Simulation summary

Compound & Space group & Case & Theory & Remark & Volume [A^3/atom] & measured \\
\hline
TaIn & P2$_{1}$3 & - & HSE & - & 20.0 & - \\
Li$_{6}$AsBi & P-6m2 & - & DFT-LDA & - & 17.5 & - \\
AuCuF$_{6}$ & R-3 & - & GGA-PBEsol & - & 14.1 & - \\
Hf$_{4}$Au$_{4}$InGa$_{3}$ & P-43m & - & MACE-MPA-0 (machine-learned potential) & - & 21.1 & - \\
NaIrSe$_{2}$ & R3m & - & PET-MAD-S 1.6 (machine-learned potential) & - & 20.8 & - \\
Ba$_{4}$SeTe$_{3}$ & Pmmm & (001)-plane biaxial strain: -1.6% & r²SCAN & - & 41.4 & - \\
kesterite copper zinc tin selenide & - & under an applied pressure of 6 GPa & PET-OMAD-S (machine-learned potential) & - & 20.9 & Cu2ZnSnSe4 (I-42m) at ambient pressure: volume = 22.93 Å³/atom (diffraction) \\
orthorhombic copper(II) telluride & - & (001)-plane biaxial strain: +1.5% & r2SCAN+D3(BJ) & - & 22.8 & unstrained CuTe (Pmmn): volume = 21.37 Å³/atom (diffraction) \\
TiNbGaAl & Pmmm & (100)-plane biaxial strain: -1% & HSE & - & 15.9 & - \\
HfZrGe2O8 & I-4m2 & - & r2SCAN+D3(BJ) & - & 11.6 & - \\
Ti$_{4}$C$_{5}$ & I4/m & - & GGA-PBEsol & - & 10.9 & - \\
CaZn4O5 & C2/m & - & rigid-ion Morse (force field) & - & 10.1 & - \\
Ge7Si & Cm & - & GGA-PBEsol & - & 22.4 & - \\
BaMg2InGa & Fmm2 & - & PET-MAD-S 1.6 (machine-learned potential) & - & 27.8 & - \\
LuTeF & R-3m & - & PET-MAD-S 1.6 (machine-learned potential) & - & 23.0 & - \\
Zr$_{3}$PbO$_{8}$ & P-43m & - & GGA-PBEsol & - & 11.4 & - \\
Sr$_{2}$NbO$_{4}$ & I4/mmm & under uniaxial strain of +1% in the [110] direction & MACE-MPA-0 (machine-learned potential) & - & 15.0 & - \\
LaInAlGe2 & P3m1 & - & GGA-PBEsol & - & 23.7 & - \\
titanium(IV) telluride & P6$_{3}$mc & (0001)-plane biaxial strain: +1.5% & HSE06+D3(BJ) & - & 25.5 & unstrained TiTe2 (P-3m1): volume = 26.76 Å³/atom (diffraction) \\
CsLaS$_{2}$ & R3m & - & vdW-DF3-opt1 & - & 31.6 & - \\
Hf4PtPd & P4/mmm & - & DFT-LDA & - & 18.3 & - \\
Fr3CsPt2H4 & Amm2 & -1.5% biaxial strain in the (100) plane & r2SCAN-L & - & 26.7 & - \\
Y$_{2}$In$_{2}$Se$_{5}$S & Cm & - & HSE06+D3(BJ) & - & 26.9 & - \\
Al$_{3}$GaP$_{2}$AsSb & Pmm2 & - & r²SCAN & - & 23.1 & - \\
MgAl2GeN4 & I-4 & - & r²SCAN & - & 11.0 & - \\
In3Al2Sb2As3 & R3m & +1% uniaxial strain along [1-100] & PET-MAD-S 1.6 (machine-learned potential) & - & 28.8 & - \\
Ba$_{3}$MgAg$_{2}$ & P4/mmm & - & HSE & - & 37.7 & - \\
Ag$_{7}$Sn & Fm-3m & - & HSE12 & - & 18.3 & - \\
potassium hexafluoroplatinate(V) & R-3 & - & r²SCAN & - & 14.3 & - \\
stannite Cu2CdSnS4 & I-42m & +2.4% uniaxial strain along [001] & HSE & - & 21.7 & - \\
In$_{4}$GaP$_{2}$Sb$_{3}$ & R3m & (0001)-plane biaxial strain: +1.6% & r²SCAN & - & 30.7 & - \\
Bi2S2BrI & Pmm2 & - & MACE-MPA-0+D3(BJ) (machine-learned potential) & doubtful: it relaxed to a cell whose proportions differ from the given one's by over 8% & 32.4 & - \\